{"formula": "CuSnZn2O4", "sg": "Pmm2", "xc": "r2SCAN", "mean density of states in a window of roughly ±0.2 eV centred on EF [states/eV per atom]": 0.177, "spin polarization near EF [%]": -98.07, "max. atomic spin moment ms [Bohr magnetons]": 0.648}
{"formula": "nitronium nitrate (nitric anhydride)", "case": "at 0.5 GPa", "xc": "rev-vdW-DF2", "remark": "doubtful", "hole eff. mass (directional harmonic avg.) [mₑ]": 3.021}
{"formula": "RbCdCl2Br", "sg": "P4/mmm", "case": "-1% uniaxial strain along [001]", "xc": "LDA", "hole eff. mass (directional harmonic avg.) [mₑ]": 0.509}
{"formula": "manganese mononitride", "sg": "I4/mmm", "case": "+2% biaxial strain in the (100) plane, other dimensions held", "xc": "PBEsol+DMFT", "highest long-lived on-site d-electron moment in the paramagnetic (PM) phase [Bohr magnetons]": 3.569, "largest equal-time local magnetic moment of any d shell [Bohr magnetons]": 3.770}
{"formula": "MoCr2Ge", "sg": "Ama2", "case": "-2% biaxial strain in the (010) plane", "xc": "r2SCAN", "mean density of states in a window of roughly ±0.2 eV centred on EF [states/eV per atom]": 0.637, "mean in-plane normal stress in the tension-positive convention [GPa]": -9.917}
{"formula": "lithium carbodiimide", "sg": "I4/mmm", "case": "+0.5% biaxial strain in the (001) plane", "xc": "LDA", "wavenumber of the lowest-lying optical phonon at the Brillouin zone centre (negative if imaginary) [cm⁻¹]": 294.5, "average high-frequency dielectric constant": 2.826, "directionally averaged long-wavelength refractive index": 1.681, "signed birefringence (nε − nω)": 0.460}
{"formula": "NiCu9", "sg": "Cm", "case": "-3% uniaxial strain along [001]", "xc": "r2SCAN", "longest Cu–X distance (X = first-shell neighbor) [Å]": 2.624, "mean lateral strain ε_lat [%]": 1.212}
{"formula": "Rb2CaZn2S4", "sg": "C2/m", "xc": "PBEsol", "bulk modulus [GPa]": 33}
{"formula": "Zn3CuSe4", "sg": "P-43m", "xc": "SevenNet-0 (machine-learned potential)", "G_Hill [GPa]": 16.57, "aggregate Young's modulus Y (VRH) [GPa]": 45.48, "elastic modulus C11 [GPa]": 70.34, "elastic modulus C12 [GPa]": 53.87, "elastic modulus C44 [GPa]": 26.38, "isotropic Poisson ratio (VRH)": 0.372}
{"formula": "rock-salt indium(III) nitride", "sg": "Fm-3m", "xc": "HSE06", "calculated lowest direct band-gap energy E_dir [eV]": 1.942, "G_Hill [GPa]": 112.5, "aggregate Young's modulus Y (VRH) [GPa]": 282.4, "elastic modulus C11 [GPa]": 301.6, "elastic modulus C12 [GPa]": 138.4, "elastic modulus C44 [GPa]": 139.4, "experiment": "InN (P63mc): band gap = 0.7 eV (photoluminescence)"}
{"formula": "Ti3Pt3Ge2Si", "sg": "Imm2", "case": "-0.8% biaxial strain in the (001) plane", "xc": "r2SCAN", "hole eff. mass (directional harmonic avg.) [mₑ]": 0.653, "E_strained − E_unstrained [meV atom⁻¹]": 1.560, "mean in-plane normal stress in the tension-positive convention [GPa]": -1.671}
{"formula": "Np2Te5", "sg": "P42/nmc", "case": "+0.5% uniaxial strain along [110]", "xc": "HSE06", "total magnetic moment per atom [μ_B/atom]": 1.00}
{"formula": "VAu", "sg": "R-3m", "xc": "PBEsol", "bulk modulus [GPa]": 197}
{"formula": "SnZn5Se2Te4", "sg": "P3m1", "xc": "PET-MAD-S 1.6 (machine-learned potential)", "V/N [Å^3/atom]": 28.6}
{"formula": "NpC6", "sg": "P4/mmm", "xc": "r2SCAN", "remark": "not the ground state", "calculated energy band gap [eV]": 0.00}
{"formula": "Hf4Se2TeS5", "sg": "Cm", "xc": "r²SCAN+rVV10", "average of the 6 shortest interatomic distances from the Hf site [Å]": 2.616}
{"formula": "NiAs-type barium monoxide", "case": "-3% biaxial strain in the (10-10) plane, other dimensions held", "xc": "r2SCAN", "E_strained − E_unstrained [meV atom⁻¹]": 23.33, "mean in-plane normal stress in the tension-positive convention [GPa]": -6.133}
{"formula": "MgPt5P", "sg": "P4/mmm", "xc": "MS-B86bl", "formation energy per atom [eV/atom]": -0.60}
{"formula": "Ac2NOCl", "sg": "P3m1", "xc": "SevenNet-l3i5 (machine-learned potential)", "G_Hill [GPa]": 13.47, "aggregate Young's modulus Y (VRH) [GPa]": 36.07, "elastic modulus C11 [GPa]": 101.9, "elastic modulus C12 [GPa]": 55.86, "elastic modulus C13 [GPa]": 13.63, "elastic modulus C33 [GPa]": 34.61}
{"formula": "KMoBr6", "sg": "R-3m", "case": "on the lattice of RbMoBr6", "xc": "r2SCAN", "max. atomic spin moment ms [Bohr magnetons]": 0.956}
{"formula": "Fe5Co3PtNi", "sg": "P4mm", "case": "-1% uniaxial strain along [110]", "xc": "PBEsol", "mean density of states in a window of roughly ±0.2 eV centred on EF [states/eV per atom]": 0.864, "spin polarization near EF [%]": -59.89, "max. atomic spin moment ms [Bohr magnetons]": 2.712, "E_strained − E_unstrained [meV atom⁻¹]": 0.590, "longitudinal stress in uniaxial tension (+) or compression (−) [GPa]": -1.683}
{"formula": "SrLi4P2", "sg": "Cmmm", "xc": "r²SCAN+D3(BJ)", "formation energy per atom [eV/atom]": -0.73}
{"formula": "NbW8", "sg": "I4/mmm", "case": "-3% biaxial strain in the (001) plane", "xc": "r2SCAN", "lattice parameter a [Å]": 9.270, "lattice constant c [Å]": 3.262, "D_calc [g/cm^3]": 18.52, "mean nearest-neighbour (NN) spacing [Å]": 2.711, "shortest W–X distance (X in the first shell) [Å]": 2.696, "longest W–X distance (X = first-shell neighbor) [Å]": 2.742}
{"formula": "Ga2Al3NAs4", "sg": "R3m", "xc": "r2SCAN", "V/N [Å^3/atom]": 20.1}
{"formula": "Mo5Ni2", "sg": "C2/m", "xc": "PET-OMat-S (machine-learned potential)", "remark": "without LO-TO splitting", "highest phonon wavenumber at q = 0 (without LO–TO splitting) [cm⁻¹]": 243}
{"formula": "CrFe3", "sg": "Pm-3n", "xc": "LAK", "total magnetic moment per atom [μ_B/atom]": 2.51}
{"formula": "Zr2HfPdSi4", "sg": "Pm", "case": "+2.4% uniaxial strain along [100]", "xc": "r2SCAN", "V/N [Å^3/atom]": 17.2}
{"formula": "L12 Pd3Sn", "sg": "Pm-3m", "case": "-3% biaxial strain in the (001) plane, other dimensions held", "xc": "LAK", "E_strained − E_unstrained [meV atom⁻¹]": 30.05, "mean in-plane normal stress in the tension-positive convention [GPa]": -9.936}
{"formula": "CGa4Cl6O", "sg": "R3m", "xc": "LDA", "effective mass of electrons [mₑ]": 1.16}
{"formula": "Pb2LiCuS2F2", "sg": "P-4m2", "case": "-2.4% biaxial strain in the (001) plane", "xc": "CHGNet 0.3.0+D3(BJ) (machine-learned potential)", "E_strained − E_unstrained [meV atom⁻¹]": 3.436, "mean in-plane normal stress in the tension-positive convention [GPa]": -1.354}
{"formula": "VMo2S4", "sg": "C2/m", "case": "+2.4% uniaxial strain along [001]", "xc": "r2SCAN", "mean density of states in a window of roughly ±0.2 eV centred on EF [states/eV per atom]": 0.324, "spin polarization near EF [%]": 29.84, "max. atomic spin moment ms [Bohr magnetons]": 1.921}
{"formula": "ScTi3P2", "sg": "I4mm", "xc": "r²SCAN+SOC", "V/N [Å^3/atom]": 15.6}